{"compound": "chalcopyrite CuBS₂", "experiment": "optical gap 3.61 eV (at an unstated temperature, by diffuse reflectance, on a powder)", "method": "DD-RSH-CAM", "calculated band gap [eV]": 3.16}
{"compound": "Rb2NbO3F", "space_group": "I4mm", "method": "r²SCAN", "calculated band gap [eV]": 2.06}
{"compound": "L21 InCu₂Sc", "system": "-1% equibiaxial strain in (001)", "method": "r²SCAN", "remark": "without LO-TO splitting", "highest zone-center phonon [cm-1]": 241}
{"compound": "beta-FeB", "space_group": "No. 62", "experiment": "ordered moment 1.1 μB (for Fe, 4 K, magnetisation)", "method": "DFT-LDA", "density of states within about 0.2 eV of the Fermi level [states/eV per atom]": 0.829, "spin polarisation near the Fermi level [%]": -74.50, "largest spin moment on one atom [μB]": 1.169}
{"compound": "eta-Ti₃N₂", "space_group": "No. 166", "system": "20 GPa", "method": "r²SCAN", "lowest optical phonon at the zone centre (negative if imaginary) [cm⁻¹]": 166.1}
{"compound": "NbB2", "space_group": "Pmmn", "system": "on the lattice of WB2", "method": "HSE", "density of states within about 0.2 eV of the Fermi level [states/eV per atom]": 0.430}
{"compound": "HfTiS4", "space_group": "Pmn21", "method": "TPSS", "remark": "doubtful: it includes the strain energy of another functional's geometry", "formation energy [eV/atom]": -1.31}
{"compound": "LuCuGe", "space_group": "P63mc", "method": "PET-MAD-S 1.6 (machine-learned potential)", "volume [Å³/atom]": 17.6}